Computed values

## Ga2AlAs2Sb (Imm2)
PET-OMAD-S (machine-learned potential) results
remark: without LO-TO splitting
highest-frequency Γ mode without LO–TO splitting: 349 cm⁻¹

## MgSiN2 (R3m), in the unit cell of MgGeN2
PW91 results
remark: without LO-TO splitting
highest-frequency Γ mode without LO–TO splitting: 947 cm⁻¹
measured: unstrained MgSiN2 (wurtzite-derived orthorhombic, Pna21): highest zone-centre phonon 1026 cm⁻¹ (powder, Raman)

## CdZnS2 (P-4m2)
r²SCAN results
remark: without LO-TO splitting
highest-frequency Γ mode without LO–TO splitting: 310 cm⁻¹

## VAl3O6 (vanadium aluminum oxide) (R3)
PET-OMat-S+D3(BJ) (machine-learned potential) results
remark: without LO-TO splitting
highest-frequency Γ mode without LO–TO splitting: 714 cm⁻¹

## LiTaO3 (lithium tantalum oxide) (Cmcm), biaxially strained by -1% in the (100) plane
GGA-PBEsol results
remark: without LO-TO splitting
highest-frequency Γ mode without LO–TO splitting: 884 cm⁻¹

## C (R-3m), +0.8% biaxial strain in the (0001) plane
rev-vdW-DF2 results
remark: without LO-TO splitting
highest-frequency Γ mode without LO–TO splitting: 1515 cm⁻¹
measured: unstrained C (diamond, Fd-3m): highest zone-centre phonon 1332 cm⁻¹ (single crystal, Raman)

## YInAl2N4 (P2/m)
GGA-PBEsol results
remark: without LO-TO splitting
highest-frequency Γ mode without LO–TO splitting: 642 cm⁻¹

## La-Fe-Ni-Ga compound La2FeNiGa4 (Amm2)
PET-OMat-S (machine-learned potential) results
remark: without LO-TO splitting
highest-frequency Γ mode without LO–TO splitting: 255 cm⁻¹

## rock salt CrN
GGA-PBE results
remark: not the ground state; doubtful; without LO-TO splitting
highest-frequency Γ mode without LO–TO splitting: 224 cm⁻¹
measured: CrN (Fm-3m): highest zone-centre phonon 403 cm⁻¹ (film, 300 K, far-infrared ellipsometry)

## cubic perovskite MgTiO3
MACE-MPA-0+D3(BJ) (machine-learned potential) results
remark: without LO-TO splitting
highest-frequency Γ mode without LO–TO splitting: 643 cm⁻¹
measured: MgTiO3 (R-3): highest zone-centre phonon 714 cm⁻¹ (powder, 293 K, Raman spectroscopy)

## HfTaNb2N4 (hafnium tantalum niobium nitride) (P2/m)
PET-OMat-S (machine-learned potential) results
remark: without LO-TO splitting
highest-frequency Γ mode without LO–TO splitting: 532 cm⁻¹

## Al2NP (P3m1), biaxially strained by -1% in the (0001) plane
r²SCAN results
remark: without LO-TO splitting
highest-frequency Γ mode without LO–TO splitting: 666 cm⁻¹